Computed values

GGA-PBEsol predicts that Br₃Cs₄I in Cmmm (remark: doubtful) has a hole mass (harmonic mean over directions) of 1.704 m_e.
r²SCAN predicts that Be₂O₃S₃ScW in P1 has a density of 4.873 g/cm³, a mean distance to the nearest neighbour of 1.855 Å, a lattice constant a of 5.459 Å, a lattice constant b of 5.482 Å, a lattice constant c of 5.678 Å and a mean distance from the Be site to its first shell of neighbours of 2.050 Å.
optB86b-vdW predicts that PbSe₂Zn in Cm (remark: doubtful: it includes the strain energy of another functional's geometry) has an energy of formation of -0.46 eV/atom.
r²SCAN predicts that Cd₂HgSe₄Zn in Pmm2 has a density of 6.125 g/cm³, a mean distance to the nearest neighbour of 2.559 Å, a lattice constant a of 4.245 Å, a lattice constant b of 8.529 Å, a lattice constant c of 6.040 Å and a mean distance from the Zn site to its 4 nearest neighbours of 2.480 Å.
GGA-PBEsol predicts that Al₂As₂GaN in Cm (remark: doubtful: it relaxed to a cell whose proportions differ from the given one's by over 8%) has a density of states within about 0.4 eV of the Fermi level of 0.108 states/eV per atom.
TASK predicts that AsBa₄Bi₂SbZn₂ in Cm has a calculated smallest direct gap of 1.088 eV.
r²SCAN gives NTi₂ in R3̄m (on the lattice of Mo2N) a density of states within about 0.2 eV of the Fermi level of 0.946 states/eV per atom, a mean Fermi velocity of 2.608 10⁵ m/s, a Drude plasma energy (mean over directions) of 4.312 eV, a Drude plasma energy (in the basal plane) of 4.128 eV, a Drude plasma energy (along c) of 4.660 eV and a resistivity times mean free path, ρλ (mean over directions) of 8.209 10⁻¹⁶ Ω m².
HSE predicts that Ag2ZnSiSe4 in I-4 has a calculated smallest direct gap of 1.974 eV.
optB88-vdW gives HfPt₂S₂Se₄ in P3m1 (remark: doubtful: it includes the strain energy of another functional's geometry) an energy of formation of -0.78 eV/atom.
HSE gives C₇Hf₃Si₄ in R3m (remark: doubtful) a hole mass (harmonic mean over directions) of 0.668 m_e.
DFT-LDA gives SbTiZn in P4/nmm an energy of formation of -0.19 eV/atom.
PET-MAD-S 1.6 (machine-learned potential) gives Na4RaP2 in R-3m a lowest optical phonon at the zone centre (negative if imaginary) of 39.49 cm⁻¹.
DFT-LDA predicts that Ruddlesden–Popper O₇Sr₃Ti₂ in I4/mmm (+1.6% biaxial strain in the (001) plane) has a volume of 12.7 Å³/atom. When unstrained O7Sr3Ti2 (I4/mmm) is measured, the volume is 12.92 Å³/atom (diffraction).
MACE-MPA-0 (machine-learned potential) predicts that Cl₆K₃Sc in R3̄ has a volume of 31.8 Å³/atom.
GGA-PBEsol gives Al₂AsBP₂ in P3m1 (remark: without LO-TO splitting) a top optical phonon of 696 cm-1.
DFT-LDA gives PtSi in P4/nmm (remark: without LO-TO splitting) a top optical phonon of 395 cm-1.
r²SCAN gives chalcopyrite BCuS₂ a lattice constant a of 4.988 Å, a lattice constant c of 9.034 Å, a density of 4.092 g/cm³, a mean distance to the nearest neighbour of 2.026 Å and a mean distance from B to its 4 nearest neighbours of 1.948 Å. In experiments on it, a = 5.044, c = 8.947 Å (powder X-ray diffraction).
PET-OMat-S (machine-learned potential) predicts that Mg₂STe in P3m1 (-1% uniaxial strain along [0001]) has an energy relative to the unstrained cell of 0.427 meV/atom and a uniaxial stress, positive in tension of -0.489 GPa.
r²SCAN+D4 gives Cd₃MgSeTe₃ in R3m a mean electron mass of 0.12 m_e.
r²SCAN gives AuSSrTe₂Y in Cmcm a calculated smallest direct gap of 1.077 eV.
GGA-PBEsol predicts that O3-NaCoO2 in R-3m has a lowest optical phonon at the zone centre (negative if imaginary) of 197.5 cm⁻¹, a mean lattice thermal conductivity at 300 K of 36.08 W/(m K), a lattice thermal conductivity across the c axis at 300 K of 47.58 W/(m K), a lattice thermal conductivity along the c axis at 300 K of 13.08 W/(m K) and a mean lattice thermal conductivity at 300 K with a single isotope of each element of 36.11 W/(m K). As measured, it has a thermal conductivity of 37 W/(m K) (in the basal plane, 300 K).
GGA-PBEsol predicts that Lu₅O₁₂ScW in P1 (remark: doubtful) has a hole mass (harmonic mean over directions) of 2.245 m_e.
r²SCAN+D3(BJ) gives FTi in R3̄m (remark: without LO-TO splitting) a top optical phonon of 541 cm-1.
MS2 gives C₅NbSi₄ in I4̄m2 a density of states within about 0.2 eV of the Fermi level of 0.276 states/eV per atom.